DFT results

1. Ti2TaN3 (R32, No. 155): PBEsol enthalpy of formation -1.49 eV/atom
2. Au2Sb (P63/mmc, No. 194): mBEEF (remark: doubtful: it includes the strain energy of another functional's geometry) enthalpy of formation -0.11 eV/atom
3. beta-Sn (I41/amd, No. 141), +1% uniaxial strain parallel to [100]: WC average DOS within approximately ±0.2 eV of the Fermi level 0.486 states/eV per atom, avg. Fermi velocity v_F 12.46 10⁵ m/s
4. AlN (Fm-3m, No. 225), +0.8% uniaxial strain parallel to [111]: r²SCAN volume per atom 8.3 Å³/atom; vs measured: unstrained AlN (P63mc): volume = 10.43 Å³/atom (diffraction)
5. CdAgLaSb2 (P3m1, No. 156), [11-20]–[1-100] shear strain: +1.5%: HSE06 (remark: without LO-TO splitting) highest-frequency Γ mode without LO–TO splitting 141 cm-1
6. AlPO4 (Cmcm): LDA (remark: doubtful: it includes the strain energy of another functional's geometry) enthalpy of formation -2.99 eV/atom; vs measured: AlPO4 (phase not stated): formation enthalpy = -1733.8 kJ/mol (single crystal, 298 K)
7. Ni2MgB2 (I4/mmm, No. 139): MACE-MPA-0 (machine-learned potential) G_VRH 87.74 GPa, Young's modulus (Voigt–Reuss–Hill average) 224.7 GPa, C11 267.0 GPa, C12 145.0 GPa, C13 111.6 GPa, C33 266.1 GPa
8. Mg2HfZrN4 (P2/m): MS-PBEl volume per atom 11.4 Å³/atom
9. SnMg4C2Sb (P-6m2, No. 187): r²SCAN (remark: without LO-TO splitting) highest-frequency Γ mode without LO–TO splitting 508 cm-1
10. Al7AuCa2 (P-4m2, No. 115): HSE06 (remark: doubtful: it includes the strain energy of another functional's geometry) enthalpy of formation -0.33 eV/atom
11. CaTiPd2 (P4/mmm): MACE-MPA-0 (machine-learned potential) G_VRH 34.20 GPa, Young's modulus (Voigt–Reuss–Hill average) 89.41 GPa, C11 111.2 GPa, C12 56.98 GPa, C13 54.34 GPa, C33 146.0 GPa
12. AgCoSc2 (P4/mmm, No. 123), pressure: 6 GPa: r²SCAN volume per atom 16.8 Å³/atom
13. AuAgNi8 (P2/m, No. 10): EAM (force field) G_VRH 47.00 GPa, Young's modulus (Voigt–Reuss–Hill average) 125.7 GPa, maximum zone-centre phonon frequency ω_max of the modelled cell 289.1 cm-1, Ni4Ag–Ni4Au mixing energy (R-3m endmembers as reference) 1.332 meV per atom, Hill-averaged Poisson ratio 0.337, aggregate compressional wave velocity V_P 4.293 km s⁻¹
14. Al2MgGeN4 (I-42m, No. 121), +1.5% biaxial strain parallel to (100): MN15 calculated bandgap energy 6.01 eV
15. Ga2In3P2As3 (R3m, No. 160): MACE-MPA-0 (machine-learned potential) volume per atom 26.2 Å³/atom
16. BaNa4P2 (R-3m, No. 166): r²SCAN reciprocal of the direction-averaged inverse hole effective mass 0.792 m0
17. B2NP (P-4m2, No. 115), -3% biaxial strain parallel to (110): GW (G0W0@r2SCAN) calculated bandgap energy 2.02 eV
18. Ag3Si (Pmm2, No. 25): PET-MAD-S 1.6 (machine-learned potential) (remark: without LO-TO splitting) highest-frequency Γ mode without LO–TO splitting 202 cm-1
19. PtNb (Pmma, No. 51): PBEsol average DOS within approximately ±0.2 eV of the Fermi level 0.838 states/eV per atom, avg. Fermi velocity v_F 4.096 10⁵ m/s
20. CdMgO2 (R-3m, No. 166), -1% biaxial strain parallel to (0001): DD-PBE0 calculated bandgap energy 3.29 eV
21. Zn2Ru2YC (P4/mmm, No. 123): HSE06 enthalpy of formation -0.36 eV/atom
22. NbAl (P-6m2): PBEsol average DOS within approximately ±0.2 eV of the Fermi level 0.729 states/eV per atom, avg. Fermi velocity v_F 4.676 10⁵ m/s, G_VRH 55.17 GPa, Young's modulus (Voigt–Reuss–Hill average) 147.1 GPa, C11 203.6 GPa, C12 153.3 GPa
23. Lu2Zr2O7 (C2/m): r²SCAN reciprocal of the direction-averaged inverse hole effective mass 2.027 m0
24. Zn2CsBO3Cl2 (R32, No. 155): HSE06+BSE E_b (lowest direct exciton) 1.078 eV, lowest bright exciton energy 4.936 eV, refractive index n at 589 nm with electron-hole interaction 1.680